Calculated properties

compound & symmetry & case & measured & method & result \\
\hline
orthorhombic CrPt & Pmma & - & CrPt (P4/mmm): ordered moment = 2.24 μB (for Cr, neutron diffraction) & r²SCAN & density of states within about 0.4 eV of the Fermi level 1.006 states/eV per atom; largest spin moment on one atom 3.151 μB \\
α-AgGaO$_{2}$ & - & +1.6% [0001] uniaxial strain & - & WC & energy relative to the unstrained cell 3.663 meV/atom; uniaxial stress, positive in tension 6.035 GPa \\
monoclinic K$_{2}$Li$_{2}$MoO$_{4}$ & C2/m & - & - & GGA-PBEsol & largest spin moment on one atom 1.190 μB \\
TlGaSSe & P3m1 & +1.5% uniaxial strain along [1-100] & - & r²SCAN+D3(BJ) & energy relative to the unstrained cell 1.110 meV/atom; uniaxial stress, positive in tension 0.939 GPa \\